With r2SCAN, we obtain for orthorhombic CdPbS2 (space group Pmn2_1) (at 1 GPa) a density of 6.789 g/cm³, a mean distance to the nearest neighbour of 2.634 Å and a mean distance from the Cd site to its 3 nearest neighbours of 2.726 Å.
With r2SCAN, we obtain for cubic NiNb3 (space group Pm-3n) a density of 8.599 g/cm³, a mean distance to the nearest neighbour of 2.610 Å, a lattice constant a of 5.070 Å and a mean distance from the Nb site to its 14 nearest neighbours of 2.946 Å.
With PBEsol, we obtain for thortveitite (Sc2Si2O7) a density of 3.387 g/cm³, a mean distance to the nearest neighbour of 1.715 Å, a lattice constant a of 6.487 Å, a lattice constant b of 8.502 Å, a lattice constant c of 4.702 Å and a β of the conventional cell of 102.6 °. In the lab, it shows a density of 3.3 g/cm³ (thortveitite) and a = 6.505, b = 8.501, c = 4.68 Å (295 K, powder X-ray diffraction, on the paper's own axes).
With r2SCAN, we obtain for orthorhombic TiAg2STe2 (space group Cmc2_1) (remark: doubtful: the cells may differ in a second way, such as a distortion that only some of them made, so their differences needn't come from the stated change) a density of 6.323 g/cm³, a mean distance to the nearest neighbour of 2.522 Å, a lattice constant a of 13.43 Å, a lattice constant b of 6.807 Å, a lattice constant c of 6.329 Å and a mean distance from S to its 4 nearest neighbours of 2.457 Å.
With r2SCAN+D3(BJ), we obtain for NbV3S10 (space group Pm) a density of 3.212 g/cm³, a mean distance to the nearest neighbour of 2.175 Å, a lattice constant a of 7.710 Å, a lattice constant b of 4.515 Å, a lattice constant c of 8.423 Å and a β of the conventional cell of 93.13 °.
Calculations on orthorhombic SnAu (space group Fddd) with r2SCAN yield a density of 11.64 g/cm³, a mean distance to the nearest neighbour of 2.821 Å, a lattice constant a of 7.211 Å, a lattice constant b of 8.665 Å and a lattice constant c of 11.53 Å. In the lab, SnAu (NiAs type, P63/mmc) shows a density of 11.6 g/cm³.
Calculations on tetragonal Ru2LuB2 (space group I4/mmm) with PBEsol yield a density of 9.777 g/cm³, a mean distance to the nearest neighbour of 2.280 Å, a lattice constant a of 3.882 Å, a lattice constant c of 8.989 Å and a mean distance from the Lu site to its 18 nearest neighbours of 3.035 Å.
With PBEsol, we obtain for Sc4La (space group I4/m) a density of 4.144 g/cm³, a mean distance to the nearest neighbour of 3.255 Å, a lattice constant a of 7.364 Å, a lattice constant c of 4.709 Å and a mean distance from the Sc site to its 10 nearest neighbours of 3.295 Å.
Calculations on orthorhombic Ni3Fe6Si2Ge (space group Imm2) with r2SCAN yield a density of 7.814 g/cm³, a mean distance to the nearest neighbour of 2.429 Å, a lattice constant a of 4.001 Å, a lattice constant b of 12.00 Å, a lattice constant c of 5.665 Å and a mean distance from Ge to its 8 nearest neighbours of 2.476 Å.
Calculations on tetragonal Na4K2Rb2Se3S (space group I4mm) with r2SCAN yield a density of 2.885 g/cm³, a mean distance to the nearest neighbour of 3.026 Å, a lattice constant a of 6.755 Å, a lattice constant c of 15.39 Å, a mean distance from Se to its 4 nearest neighbours of 2.917 Å and a mean distance from S to its 4 nearest neighbours of 2.820 Å.
Calculations on PtCuZn4 (space group C2/m) with r2SCAN yield a density of 10.62 g/cm³, a mean distance to the nearest neighbour of 2.656 Å, a lattice constant a of 4.610 Å, a lattice constant b of 8.045 Å, a lattice constant c of 4.614 Å and a β of the conventional cell of 108.0 °.
With r2SCAN+D3(BJ), we obtain for AsPS3 (space group Pc) a density of 2.907 g/cm³, a mean distance to the nearest neighbour of 2.156 Å, a lattice constant a of 4.340 Å, a lattice constant b of 9.592 Å, a lattice constant c of 11.87 Å and a β of the conventional cell of 110.9 °.
With HSE06, we obtain for trigonal PdCsRbC2 (space group P3m1) a density of 4.070 g/cm³, a mean distance to the nearest neighbour of 2.210 Å, a lattice constant a of 5.574 Å, a lattice constant c of 5.290 Å and a mean distance from the Cs site to its 12 nearest neighbours of 3.622 Å.
Calculations on cubic SnInCu6 (space group Fm-3m) with r2SCAN yield a density of 9.189 g/cm³, a mean distance to the nearest neighbour of 2.698 Å, a lattice constant a of 7.631 Å and a mean distance from the Cu site to its 12 nearest neighbours of 2.698 Å.
With PBEsol, we obtain for cubic Ru3FeSc4 (space group Im-3m) a density of 7.107 g/cm³, a mean distance to the nearest neighbour of 2.734 Å, a lattice constant a of 6.315 Å, a mean distance from Fe to its 8 nearest neighbours of 2.734 Å and a mean distance from Ru to its 8 nearest neighbours of 2.734 Å.
Calculations on tetragonal PtHfSrAs2 (space group I-4m2) with r2SCAN yield a density of 8.914 g/cm³, a mean distance to the nearest neighbour of 2.788 Å, a lattice constant a of 4.116 Å, a lattice constant c of 13.44 Å and a mean distance from the Pt site to its 8 nearest neighbours of 2.776 Å.
Calculations on SiGe2P4 (space group Fd-3m) with r2SCAN yield a density of 3.818 g/cm³, a mean distance to the nearest neighbour of 2.341 Å, a lattice constant a of 10.11 Å, a mean distance from Ge to its 4 nearest neighbours of 2.472 Å and a mean distance from Si to its 4 nearest neighbours of 2.289 Å.
With r2SCAN, we obtain for cubic Ba2P (space group Fm-3m) a density of 4.482 g/cm³, a mean distance to the nearest neighbour of 3.325 Å, a lattice constant a of 7.680 Å and a mean distance from the P site to its 8 nearest neighbours of 3.325 Å.
Calculations on trigonal InSc4AlN6 (space group P3m1) with r2SCAN yield a density of 5.070 g/cm³, a mean distance to the nearest neighbour of 2.211 Å, a lattice constant a of 3.154 Å, a lattice constant c of 15.42 Å and a mean distance from the Al site to its 6 nearest neighbours of 2.134 Å.
Calculations on monoclinic Nb2MgO2F8 (space group C2/m) with r2SCAN+D3(BJ) yield a density of 3.231 g/cm³, a mean distance to the nearest neighbour of 1.878 Å, a lattice constant a of 8.919 Å, a lattice constant b of 6.645 Å, a β of the conventional cell of 118.0 ° and a mean distance from Nb to its nearest neighbour of 1.686 Å.
Calculations on orthorhombic NbWCN (space group Pmma) with r2SCAN yield a density of 11.98 g/cm³, a mean distance to the nearest neighbour of 2.163 Å, a lattice constant a of 5.542 Å, a lattice constant b of 2.958 Å, a lattice constant c of 5.122 Å and a mean distance from the W site to its 6 nearest neighbours of 2.199 Å.
Calculations on Cu2InAlTeSe3 (space group P1) with r2SCAN yield a density of 5.382 g/cm³, a mean distance to the nearest neighbour of 2.462 Å, a lattice constant a of 5.804 Å, a lattice constant b of 5.815 Å, a lattice constant c of 7.075 Å and a mean distance from the Te site to its 4 nearest neighbours of 2.628 Å.
Calculations on full-Heusler BiAuSr2 with r2SCAN yield a density of 7.633 g/cm³, a mean distance to the nearest neighbour of 3.450 Å, a lattice constant a of 7.967 Å and a mean distance from the Bi site to its 8 nearest neighbours of 3.450 Å.
Calculations on tetragonal Ga2CuPt4Y (space group P4/mmm) with r2SCAN yield a density of 14.13 g/cm³, a mean distance to the nearest neighbour of 2.718 Å, a lattice constant a of 4.121 Å, a lattice constant c of 7.420 Å and a mean distance from the Pt site to its 13 nearest neighbours of 2.863 Å.
With r2SCAN, we obtain for cubic Cu7Si (space group Fm-3m) (ε_[110] = -1%, uniaxial) a density of 8.560 g/cm³, a mean distance to the nearest neighbour of 2.509 Å, a shortest distance from Si to its first shell of neighbours of 2.509 Å, a longest distance from Si to its first shell of neighbours of 2.537 Å and a mean transverse strain of 0.319 %.
With r2SCAN, we obtain for orthorhombic GaIn2Ru6Hf3 (space group Immm) a density of 12.39 g/cm³, a mean distance to the nearest neighbour of 2.719 Å, a lattice constant a of 4.497 Å, a lattice constant b of 6.368 Å, a lattice constant c of 13.49 Å and a mean distance from In to its 8 nearest neighbours of 2.780 Å.
With r2SCAN, we obtain for trigonal HfLuSbO6 (space group P312) a density of 8.201 g/cm³, a mean distance to the nearest neighbour of 2.033 Å, a lattice constant a of 5.315 Å, a lattice constant c of 4.727 Å and a mean distance from the Lu site to its 6 nearest neighbours of 2.264 Å.
With r2SCAN, we obtain for orthorhombic Zn3MgTe3Se (space group Amm2) a density of 4.999 g/cm³, a mean distance to the nearest neighbour of 2.601 Å, a lattice constant a of 4.306 Å, a lattice constant b of 8.623 Å, a lattice constant c of 12.21 Å and a mean distance from Te to its 4 nearest neighbours of 2.673 Å.
Calculations on Ba4HfGe3O12 (space group P4/mmm) with PBEsol yield a density of 7.572 g/cm³, a mean distance to the nearest neighbour of 2.094 Å, a lattice constant a of 5.605 Å, a lattice constant c of 7.941 Å and a mean distance from the Ba site to its 8 nearest neighbours of 2.780 Å.
With r2SCAN, we obtain for Ag2ZnI4 (space group I-4) a density of 5.211 g/cm³, a mean distance to the nearest neighbour of 2.693 Å, a lattice constant a of 6.310 Å, a lattice constant c of 12.63 Å and a mean distance from the I site to its 3 nearest neighbours of 2.777 Å.
With HSE06, we obtain for trigonal Bi2Sr2Ba (space group P-3m1) a density of 5.433 g/cm³ and a mean distance from the Bi site to its 7 nearest neighbours of 3.541 Å.
With PBEsol, we obtain for trigonal Cd2ZnSTe2 (space group P3m1) a density of 5.516 g/cm³, a mean distance to the nearest neighbour of 2.615 Å, a lattice constant a of 4.316 Å, a lattice constant c of 10.78 Å and a mean distance from the Zn site to its 4 nearest neighbours of 2.567 Å.